{"formula": "InAlAs2", "sg": "P-4m2", "case": "at the lattice parameters of InAlP2", "xc": "HSE06", "calculated VBM–CBM gap [eV]": 1.92}
{"formula": "Ag9Pd5", "sg": "P3m1", "xc": "PBEsol", "calculated VBM–CBM gap [eV]": 0.00}
{"formula": "TiSi2O6", "sg": "C2", "case": "+1.5% biaxial strain in the (001) plane, other dimensions held", "xc": "r2SCAN", "calculated VBM–CBM gap [eV]": 4.48}
{"formula": "wurtzite InN", "sg": "P63mc", "xc": "HSE06", "calculated VBM–CBM gap [eV]": 0.51, "measured": "band gap = 0.7 eV (approximate)"}
{"formula": "Zn2SSe", "sg": "R3m", "xc": "LDA", "calculated VBM–CBM gap [eV]": 1.45}
{"formula": "thenardite (Na2SO4)", "sg": "Fddd", "case": "+3% biaxial strain in the (001) plane", "xc": "PBEsol", "calculated VBM–CBM gap [eV]": 4.90}
{"formula": "Pb3HfSn2O9", "sg": "Cmmm", "xc": "PBE0", "calculated VBM–CBM gap [eV]": 4.54}
{"formula": "KMoO4", "sg": "I4_1/a", "xc": "HSE06", "calculated VBM–CBM gap [eV]": 0.00}
{"formula": "In2GaP3", "sg": "Imm2", "xc": "GW (G0W0@PBE)", "calculated VBM–CBM gap [eV]": 1.56}
{"formula": "rutile TiO2", "sg": "P42/mnm", "case": "+0.75% shear strain between [100] and [001]", "xc": "mBJ", "calculated VBM–CBM gap [eV]": 2.73, "measured": "unstrained TiO2 (rutile, P42/mnm): band gap = 3.0 eV (direct)"}
{"formula": "TaC", "sg": "P3m1", "case": "at 2 GPa", "xc": "PBE", "calculated VBM–CBM gap [eV]": 0.00}
{"formula": "Sb2SSeTe", "sg": "R3m", "case": "-0.75% biaxial strain in the (0001) plane", "xc": "PBE0@PBE", "calculated VBM–CBM gap [eV]": 1.15}
{"formula": "Al2SeS", "sg": "Pmn2_1", "case": "+1.6% strain along the [100] axis, no transverse cell relaxation", "xc": "HSE06@PBE", "calculated VBM–CBM gap [eV]": 2.42}
{"formula": "Co3Ru3Ni2", "sg": "Pmm2", "xc": "PBEsol", "calculated VBM–CBM gap [eV]": 0.00}
{"formula": "PbPdO2", "sg": "Imma", "case": "+1.5% uniaxial strain parallel to [001]", "xc": "PBEsol", "calculated VBM–CBM gap [eV]": 0.00}
{"formula": "InI", "sg": "F-43m", "xc": "SCAN", "calculated VBM–CBM gap [eV]": 2.29}
{"formula": "HfWO5", "sg": "I4mm", "xc": "LAK", "calculated VBM–CBM gap [eV]": 2.04}
{"formula": "cubic BaF2", "sg": "Fm-3m", "case": "-3% biaxial strain in the (110) plane", "xc": "GW (G0W0@PBE)", "calculated VBM–CBM gap [eV]": 9.51, "measured": "unstrained BaF2 (Fm-3m): band gap = 10.6 eV (probably a direct gap, at 298 K, by two-photon absorption)"}
{"formula": "NbMoAl4", "sg": "F222", "xc": "revTPSS", "calculated VBM–CBM gap [eV]": 0.00}
{"formula": "CsBrF6", "sg": "R-3", "xc": "PBE0@PBE", "calculated VBM–CBM gap [eV]": 6.14}
{"formula": "Pb2BiNbO6", "sg": "Pmm2", "xc": "B3LYP", "calculated VBM–CBM gap [eV]": 2.79}
{"formula": "3R-WS2", "sg": "R3m", "case": "at 0.5 GPa", "xc": "GW (G0W0@PBE)", "calculated VBM–CBM gap [eV]": 1.38, "measured": "WS2 (3R, R3m) at ambient pressure: optical gap = 2.07 eV"}
{"formula": "KLaO2", "sg": "R-3m", "case": "+3.6% biaxial strain in the (10-10) plane, other dimensions held", "xc": "HSE06@PBE", "calculated VBM–CBM gap [eV]": 5.26}
{"formula": "Li6CdCl8", "sg": "Fm-3m", "xc": "HSEsol", "calculated VBM–CBM gap [eV]": 5.52}